Simulation summary

| Crystal | Symmetry | Case | Theory | Remark | Theoretical band gap [eV] | expt. |
|---|---|---|---|---|---|---|
| ordered YHf1.5Ti0.5Rh3 | I4mm, #107 | - | v2-sregTM | - | 0.00 | - |
| Ir2AlGa | Fm-3m | - | HSE06 hybrid DFT | - | 0.00 | - |
| Mg6RhPt5 | Cmmm, #65 | uniaxial strain ∥ [010]: -4.5%, transverse dimensions constant | r2SCAN meta-GGA | - | 0.00 | - |
| SnTeS4 | P2/m, #10 | [100]–[010] shear strain: +3% | PBEsol+D3(BJ) | - | 0.66 | - |
| PdNb2S6 | C2/m | +2% uniaxial strain along [010], other dimensions held | r2SCAN+D3(BJ) | - | 0.00 | - |
| C6H14N2Te10 | P-1, #2 | - | rVV10 | - | 0.71 | - |
| KSeO4 | P-1, #2 | - | r2SCAN meta-GGA | - | 4.04 | - |
| ordered In0.5Ga0.25Al0.25Sb | Amm2, #38 | under biaxial strain of +1% in the (001) plane, other dimensions fixed | r2SCAN meta-GGA | - | 0.15 | - |
| SbS2 | C2/m | -1.5% biaxial strain in the (001) plane | GW (G0W0@r2SCAN) | - | 1.72 | - |
| Cr3Hf2Ta3C8 | P2/m, #10 | uniaxial strain ∥ [001]: +4.5%, transverse dimensions constant | HISS | - | 0.00 | - |
| In6PAs2Sb3 | Cm | - | HSE06 hybrid DFT | - | 0.00 | - |
| Ta3Si | I-4, #82 | - | r2SCAN+SOC | - | 0.00 | Ta3Si (A15, Pm-3n): band gap 0 eV (a metal, no gap) |
| ZnMn2TiO6 | R3, #146 | - | r2SCAN meta-GGA | - | 1.12 | - |
| Ti2V2Si2C | Cm | - | DFT (PBEsol) | - | 0.00 | - |
| ordered Nb0.8Ta0.2C | I4/m, #87 | - | HSEsol+SOC | - | 0.00 | - |
| Ti4CoAu8Al3 | P4/mmm | at 8 GPa | HSE06 hybrid DFT | - | 0.00 | - |
| Fe5Ga4Si | P4/mmm, #123 | - | BEEF-vdW | - | 0.00 | - |
| Mg5Zr3 | I4/mmm, #139 | under biaxial strain of -4.5% in the (001) plane, other dimensions fixed | r2SCAN meta-GGA | - | 0.00 | - |
| chalcopyrite cadmium germanium phosphide | I-42d, #122 | ordered variant in I-42d | rev-vdW-DF2 | - | 0.83 | CdGeP2 (I-42d): band gap 1.72 eV |
| ordered Cd0.75Zn0.25S | C2/m, #12 | - | r2SCAN meta-GGA | - | 0.57 | - |
| ScTlSe2O8 | P-3m1, #164 | at the lattice parameters of ScTlS2O8 | MS0 | - | 4.80 | - |
| Hf2Zr2NbS10 | P3m1, #156 | under 1.5 GPa | HSE06+D3(BJ) | - | 0.00 | - |
| KAsS3 | Immm, #71 | - | HSE06 hybrid DFT | - | 2.44 | - |
| V2WO8 | Cmm2, #35 | under biaxial strain of +1% in the (001) plane | r2SCAN meta-GGA | doubtful: two programs disagree under PBEsol | 1.18 | - |